First-principles data

SCAN run on GaSc3Y3N7 (R3m) (remark: doubtful: it includes the strain energy of another functional's geometry) finished: formation energy = -1.78 eV/atom
DFT (PBE) run on SnGe2SiO8 (P3), at 5 GPa finished: lattice constant a = 5.025 Å, lattice constant c = 9.290 Å, density = 3.433 g/cm³, mean distance to the nearest neighbour = 1.700 Å, shortest distance from Si to its first shell of neighbours = 1.601 Å, longest distance from Si to its first shell of neighbours = 1.630 Å
RPBE run on InGaAsBi (Pmm2) (remark: without LO-TO splitting) finished: highest zone-center phonon frequency = 197 cm-1
DFT (PBEsol) run on PdPtFeCr (Pmm2) finished: net magnetic moment = 0.00 μB/atom
DFT-LDA run on NiTiSi4 (R-3m) finished: density of states within about 0.2 eV of the Fermi level = 0.343 states/eV per atom
DFT (PBE) run on NiSn8Sb (C222) finished: volume = 27.4 Å³/atom
optB88-vdW run on SnSiO4 (I-4), on the lattice of GeSiO4 finished: mean electron effective mass = 0.49 m_e
AM05 run on Ga2PdLi (Fm-3m), +1.6% biaxial strain in the (001) plane finished: volume = 14.3 Å³/atom; vs measured: unstrained Ga2PdLi (Fm-3m): volume 13.87 Å³/atom (diffraction)
DFT (PBE) run on Al2LaBaGe2 (Pmm2) finished: density of states within about 0.2 eV of the Fermi level = 0.414 states/eV per atom
r2SCAN meta-GGA run on Sr2FeNbO6 (P4/mmm) finished: lattice constant a = 3.964 Å, lattice constant c = 8.057 Å, density = 5.508 g/cm³, mean distance to the nearest neighbour = 2.109 Å
PW91 run on PdRu (P4/mmm) (remark: doubtful: it includes the strain energy of another functional's geometry) finished: formation energy = 0.26 eV/atom
PET-OMAD-S (machine-learned potential) run on Ta2O5 (Cmmm) finished: lowest optical phonon at the zone centre (negative if imaginary) = 19.19 cm⁻¹
DFT (PBEsol) run on Pb3Mg2S4Se (Imm2) finished: hole mass (harmonic mean over directions) = 0.369 m_e
MACE-MPA-0 (machine-learned potential) run on Mn2Ni4ZnGe (C2/m) finished: bulk modulus = 162 GPa
DFT (PBE) run on MgS3 (Pmm2) (remark: doubtful) finished: density of states within about 0.2 eV of the Fermi level = 0.136 states/eV per atom
CHGNet 0.3.0 (machine-learned potential) run on β-dimolybdenum nitride, -1% uniaxial strain along [001] finished: energy relative to the unstrained cell = 0.081 meV/atom, uniaxial stress, positive in tension = -0.333 GPa
DFT-LDA run on Ga3AlN4 (P-43m) finished: computed smallest direct gap = 2.401 eV; vs measured: Ga3AlN4 (alloy, P63mc): band gap 3.95 eV (film, 106 nm, 300 K, spectroscopic ellipsometry)
PBE+D3(BJ) run on VBiC2 (R3m) (remark: without LO-TO splitting) finished: highest zone-center phonon frequency = 712 cm-1
PBE+D3(BJ) run on SnHfS2Se2 (P3m1) finished: density = 6.053 g/cm³, mean distance to the nearest neighbour = 2.610 Å, lattice constant a = 3.705 Å, lattice constant c = 11.98 Å, mean distance from the Hf site to its 6 nearest neighbours = 2.615 Å
SevenNet-0 (machine-learned potential) run on B20 cobalt monosilicide finished: volume = 10.9 Å³/atom
SCAN run on ZnTe (zinc telluride), +2.25% biaxial strain in the (001) plane finished: computed smallest direct gap = 1.448 eV; vs measured: unstrained ZnTe (cubic, F-43m): band gap 2.26 eV (300 K)
mBJ run on Hf2SnSiO8 (I-4m2) (remark: doubtful) finished: hole mass (harmonic mean over directions) = 4.707 m_e
DFT (PBEsol) run on MgCdNF (P3m1), -1.5% biaxial strain in the (0001) plane (remark: without LO-TO splitting) finished: highest zone-center phonon frequency = 570 cm-1
LDA (VWN) run on CdHgBr4 (P-4m2) finished: computed band gap = 1.45 eV
PET-OMat-S (machine-learned potential) run on PtSe2 (platinum diselenide), free-standing 2D crystal, +1.5% biaxial strain in its plane (remark: without LO-TO splitting) finished: highest zone-center phonon frequency = 220 cm-1
MACE-MPA-0+D3(BJ) (machine-learned potential) run on WMoTe4 (P-6m2) finished: volume = 24.5 Å³/atom
MS2 run on WReS3Se, sheet, +3% uniaxial strain in its plane, at right angles to a shortest lattice vector finished: density of states within about 0.2 eV of the Fermi level = 0.512 states/eV per atom
TPSS run on InBN2 (Cm), +3% uniaxial strain along [010] finished: computed band gap = 0.28 eV
r2SCAN+rVV10 run on CuGaAl (Fmmm) finished: computed band gap = 0.00 eV
vdW-DF-C09 run on Mo5W3N8 (P-3m1), at 3 GPa finished: volume = 9.9 Å³/atom
PBE+D3(BJ) run on ZrPtSe4 (P-3m1) finished: volume = 22.2 Å³/atom
DFT (PBE) run on HgZnAu2Ca3Sr3 (Amm2), +2.4% biaxial strain in the (001) plane (remark: doubtful) finished: density of states within about 0.2 eV of the Fermi level = 0.626 states/eV per atom